crystal & symmetry & system & experiment & theory & remark & top optical phonon [cm⁻¹] \\
\hline
cubic trilithium antimonide & - & - & - & SevenNet-0 (machine-learned potential) & without LO-TO splitting & 293 \\
Zr2Ir2BiSb & P-4m2 & - & - & PET-OMAD-S (machine-learned potential) & without LO-TO splitting & 220 \\
W2IrRh & P4/mmm & - & - & hybrid DFT (HSE06) & without LO-TO splitting & 205 \\
Ga4SnSb2Te & I-42m & at 2 GPa & - & DFT (LDA) & without LO-TO splitting & 251 \\
TiAlSe & P4/nmm & on the lattice of ZrAlSe & - & optPBE-vdW & without LO-TO splitting & 356 \\
MgHg2Zn2S5 & Imm2 & - & - & DFT (r2SCAN) & without LO-TO splitting & 382 \\
AgCuTl2Te4 & I-4 & - & - & PET-MAD-S 1.6 (machine-learned potential) & without LO-TO splitting & 169 \\
LuZrSbO6 & P312 & - & - & r2SCAN+D3(BJ) & without LO-TO splitting & 677 \\
lutetium dititanate (Lu2Ti2O7) & C2/m & +3% uniaxial strain along [001], other dimensions held & - & hybrid DFT (HSE06) & without LO-TO splitting & 842 \\
CaRu2GeAs & I4mm & -0.5% biaxial strain in the (100) plane & - & hybrid DFT (HSE06) & without LO-TO splitting & 297 \\
TaCuSn & P63/mmc & - & - & DFT (PBEsol) & without LO-TO splitting & 207 \\
ZrRu2Ge & P4/mmm & - & - & PET-OMAD-S (machine-learned potential) & without LO-TO splitting & 249 \\
Ba2PdLi & R3m & - & - & PET-OMat-S (machine-learned potential) & without LO-TO splitting & 323 \\
Mg4ZnO5 & I4/mmm & - & - & rigid-ion Morse (force field) & without LO-TO splitting & 683 \\
Cu2Hg2Ga2TeS5 & P1 & - & - & DFT (PBEsol) & without LO-TO splitting & 348 \\
ZrTiSi & I4/mmm & - & - & MACE-MPA-0 (machine-learned potential) & without LO-TO splitting & 315 \\
CuBS2 & I-42d & +1.5% uniaxial strain along [001] & - & DFT (PBEsol) & without LO-TO splitting & 651 \\
HgZnCdSe3 & Cc & +2% uniaxial strain along [010], other dimensions held & - & DFT (PBEsol) & without LO-TO splitting & 202 \\
Pt5Sn & P-62m & - & - & HSEsol & without LO-TO splitting & 182 \\
Ta6AgPd3 & Amm2 & - & - & PET-OMAD-S (machine-learned potential) & without LO-TO splitting & 189 \\
SrTiPt2Ga & I-4m2 & -0.5% biaxial strain in the (001) plane & - & DFT (PBEsol) & without LO-TO splitting & 250 \\
Zr2P2O & C2/m & -3% biaxial strain in the (100) plane, other dimensions held & - & PET-MAD-S 1.6 (machine-learned potential) & without LO-TO splitting & 609 \\
MgTa2Zr & P4mm & - & - & DFT (PBEsol) & without LO-TO splitting & 234 \\
CaFeMnP2 & I-4m2 & - & - & hybrid DFT (HSE06) & without LO-TO splitting & 454 \\
Mg2SiGeAs4 & I-4 & - & - & hybrid DFT (HSE06) & without LO-TO splitting & 393 \\
Mg3PtGa3Ge2 & P-62m & - & - & hybrid DFT (HSE06) & without LO-TO splitting & 235 \\
Ag2CuIn & P4/mmm & - & - & DFT (r2SCAN) & without LO-TO splitting & 169 \\
BaMgSe2 & Cmcm & on the lattice of BaMgS2 & - & DFT (PBEsol) & without LO-TO splitting & 371 \\
Hg3ZnTe4 & Pm & - & - & DFT (PBEsol) & without LO-TO splitting & 171 \\
Ti2WNi & Fm-3m & +1% uniaxial strain along [001] & - & DFT (r2SCAN) & without LO-TO splitting & 282 \\
TiNbO4 & Cmmm & - & - & hybrid DFT (HSE06) & doubtful: the run may have ended in a false, metastable or unconverged electronic or spin state; without LO-TO splitting & 654 \\
γ-trigermanium tetranitride & - & +3% uniaxial strain along [111] & unstrained Ge3N4 (Fd-3m): highest zone-centre phonon 854 cm⁻¹ (polycrystal, Raman) & DFT (PBEsol) & without LO-TO splitting & 799 \\